| formula | symmetry | method | volume [A^3/atom] | experiment |
|---|---|---|---|---|
| tetrahedrite Cu12Sb4S13 | - | PBE0 | 19.3 | volume = 19.00 Å³/atom (295 K, diffraction) |
| cubic lanthanum dihydride | - | DFT-PBE | 15.1 | volume = 15.09 Å³/atom (diffraction) |
| Mg4Nb2O9 | P-3c1 | DFT (r2SCAN) | 10.8 | volume = 10.79 Å³/atom (diffraction) |
| Ce3Pd3Bi4 | No. 220 | B3LYP | 27.6 | - |
| RbTiO(PO4) | Pna21 | MS2 | 13.9 | volume = 13.91 Å³/atom (293 K, diffraction) |
| monoclinic WO2 | P21/c | vdW-DF3-opt2 | 11.2 | volume = 11.09 Å³/atom (diffraction) |
| Co4Nb2O9 | No. 165 | r²SCANh | 10.8 | volume = 10.93 Å³/atom (297 K, diffraction) |
| sodium bromate | No. 198 | r²SCAN+D4 | 14.6 | volume = 15.09 Å³/atom (diffraction) |
| normal spinel magnesium aluminate | - | BLYP | 9.9 | volume = 9.87 Å³/atom (diffraction) |
| LaFe4Sb12 | Im-3 | BLYP | 24.5 | - |
| hexagonal La2O2S | P-3m1 | DFT (r2SCAN) | 20.0 | volume = 19.70 Å³/atom (diffraction) |
| yttrium tetraboride | No. 127 | PET-OMATPES (a learned potential that was trained on r²SCAN), at its own relaxed structure and not DFT's | 10.2 | volume = 10.16 Å³/atom (diffraction) |